Calculated properties

BaSrTa2O6 (space group P4/mmm), +1.6% uniaxial strain along [100], other dimensions held
functional: GGA-PBE
energy relative to the unstrained structure: 3.268 meV per atom
σ$_{uniaxial}$ (tensile > 0): 4.761 GPa

TiHfO4 (space group Cmmm), -1.6% biaxial strain in the (001) plane
functional: GGA-PBEsol
remark: doubtful
electron effective mass: 0.99 m_e

cubic Cu$_3$Ru (space group Fm$\bar{3}$m)
functional: PET-OMat-S (machine-learned potential)
softest optical mode frequency at q = 0 (negative if unstable): 161.0 cm⁻¹

orthorhombic CeGeNi$_4$ (space group Cmmm)
functional: rSCAN
calculated VBM–CBM gap: 0.00 eV

trigonal HfS$_8$Sn$_2$Zr (space group P3m1), -0.8% (0001) biaxial strain
functional: PBE+D3(BJ)
unit cell dimension a: 3.614 angstrom
lattice parameter c: 23.40 angstrom
theoretical density: 4.791 g cm⁻³
mean NN distance: 2.556 angstrom
min. Hf–1NN distance: 2.539 angstrom
maximum first-shell bond length around hafnium: 2.540 angstrom

tetragonal CdKSb (space group P4/nmm), +3% (001) biaxial strain
functional: WC
mean biaxial stress (tension positive): 1.354 GPa

Cl$_6$NaNb, two-dimensional crystal
functional: GGA-PBE
remark: doubtful
hole effective mass (harmonic mean over directions): 3.661 m_e

O$_3$Sn$_2$Zn, two-dimensional crystal, isotropic in-plane strain of +2%
functional: GGA-PBE
remark: without LO-TO splitting
top zone-centre optical mode: 496 cm⁻¹

hexagonal MoN$_2$Nb (space group P$\bar{6}$m2), +1% (0001) biaxial strain
functional: GGA-PBE
average volume per atom: 10.6 Å³ per atom

orthorhombic AlAsGaN (space group Pmm2), -3% strain along the [001] axis, no transverse cell relaxation
functional: SCAN
DOS within ~0.2 eV of E$_F$: 0.107 states/eV per atom

GdHgTl (space group P63/mmc)
functional: MACE-MPA-0 (machine-learned potential)
isotropic shear modulus μ (Hill approximation): 21.41 GPa
E$_{VRH}$: 55.81 GPa
elastic stiffness coefficient c$_{11}$: 82.75 GPa
elastic stiffness coefficient c$_{12}$: 46.96 GPa
elastic stiffness coefficient c$_{13}$: 25.94 GPa
elastic stiffness coefficient c$_{33}$: 69.25 GPa

hexagonal BaMn$_2$O$_6$Sr (space group P$\bar{6}$m2), spin-paired calculation
functional: SCAN
remark: doubtful: it includes the strain energy of another functional's geometry
total energy relative to the ferromagnetically initialized calculation: 1600 meV per Mn atom

rhombohedral Au$_2$IO$_3$ (space group R$\bar{3}$m), pressure: 8 GPa
functional: GGA-PBEsol
unit cell dimension a: 6.377 angstrom
lattice parameter c: 15.72 angstrom
theoretical density: 10.24 g cm⁻³
mean NN distance: 2.153 angstrom
min. O–1NN distance: 2.006 angstrom
maximum first-shell bond length around oxygen: 2.242 angstrom

ilmenite-type NaNbO$_3$
functional: GGA-PBEsol
E − E(Cmcm): -6.74 meV per atom

trigonal Ga$_2$InN$_3$ (space group P3m1), under +6.75% shear between [11$\bar{2}$0] and [0001]
functional: PET-OMat-S (machine-learned potential)
energy relative to the unstrained structure: 12.43 meV per atom
shear stress: 4.474 GPa

demicheleite-(I) (BiIS)
functional: r2SCAN+rVV10
average volume per atom: 31.0 Å³ per atom
expt.: volume = 29.62 Å³/atom (diffraction)

trigonal Be$_2$MgN$_2$ (space group P$\bar{3}$m1)
functional: PET-OMat-S (machine-learned potential)
average volume per atom: 7.7 Å³ per atom
expt.: volume = 7.70 Å³/atom (diffraction)

cubic SrSnO3 (space group Pm-3m)
functional: MACE-MPA-0 (machine-learned potential)
average volume per atom: 13.9 Å³ per atom
expt.: SrSnO3 (Pnma): volume = 13.07 Å³/atom (diffraction)

Cs4HfTiCl12 (space group R-3m)
functional: GGA-PBEsol
unit cell dimension a: 7.254 angstrom
lattice parameter c: 35.51 angstrom
theoretical density: 3.643 g cm⁻³
mean NN distance: 2.661 angstrom
min. Cs–1NN distance: 3.608 angstrom
maximum first-shell bond length around cesium: 3.653 angstrom

rhombohedral O$_3$ScY (space group R$\bar{3}$c)
functional: r²SCAN
enthalpy of formation: -3.58 eV per atom

monoclinic InN$_8$Sc$_7$ (space group P2/m), -3% (001) biaxial strain
functional: GGA-PBE
unit cell dimension a: 5.397 angstrom
unit-cell parameter b: 3.120 angstrom
lattice parameter c: 10.77 angstrom
theoretical density: 5.027 g cm⁻³
mean NN distance: 2.217 angstrom
min. N–1NN distance: 2.187 angstrom

trigonal MoO$_9$Re$_2$ (space group P$\bar{3}$m1)
functional: AM05
calculated VBM–CBM gap: 0.00 eV

cubic BaBrI (space group F$\bar{4}$3m), pressure: 4 GPa
functional: GGA-PBEsol
unit cell dimension a: 7.610 angstrom
theoretical density: 5.186 g cm⁻³
mean NN distance: 3.295 angstrom
min. I–1NN distance: 3.295 angstrom
maximum first-shell bond length around iodine: 3.295 angstrom
relative volume variation: -11.56 %
expt.: BaBrI (Pnma): density = 5.2 g/cm³ (single crystal, Eu-doped)

K3TaV2O9 (space group P4/mmm)
functional: GGA-PBEsol
enthalpy of formation: -2.37 eV per atom

orthorhombic SiTi (space group Cmmm)
functional: LDA
remark: without LO-TO splitting
top zone-centre optical mode: 369 cm⁻¹

tetragonal HfO$_2$, -2% (001) biaxial strain
functional: HSE06@PBE
calculated VBM–CBM gap: 6.42 eV
expt.: unstrained HfO2 (phase not stated): band gap = 5.8 eV

Mo2SSe2Te (space group P3m1)
functional: PBE+D3(BJ)
enthalpy of formation: -0.63 eV per atom

monoclinic Si$_{11}$Sn (space group C2)
functional: r2SCAN+rVV10
hole effective mass (harmonic mean over directions): 0.211 m_e

tetragonal HfO$_8$Zr$_3$ (space group P$\bar{4}$2m)
functional: AM05
average volume per atom: 11.1 Å³ per atom

Ni (space group Fm-3m)
functional: optB86b-vdW
net magnetic moment μ: 0.61 μB/atom
expt.: saturation moment per atom = 0.604 μB (extrapolated to 0 K)

orthorhombic Ag$_4$CuIn$_2$Ni (space group Pmm2)
functional: GGA-PBE
average volume per atom: 17.2 Å³ per atom

BaSrTi2O6 (space group Amm2), +2.4% biaxial strain in the (001) plane
functional: GGA-PBE
calculated minimum vertical band gap: 2.309 eV
expt.: BaSrTi2O6 (alloy, Pm-3m): smallest direct gap = 3.96 eV (film, optical transmittance)